Computed values

* orthorhombic Ni$_2$In$_3$Al in No. 65, same cell size and shape as Pt$_2$In$_3$Al: AM05 D(E) averaged from about 0.4 eV below to about 0.4 eV above E$_F$ 0.530 states/eV per atom
* hexagonal iron monogermanide in No. 191, FM spin arrangement: TPSS D(E) averaged from about 0.4 eV below to about 0.4 eV above E$_F$ 0.753 states/eV per atom, spin polarisation near the Fermi level -44.16 %, largest local spin magnetic moment μ$_{spin}$ 1.444 μB [measured: FeGe (B35-type hexagonal kagome (CoSn type), P6/mmm): ordered moment 1.5 μB (single crystal, for Fe, neutron scattering)]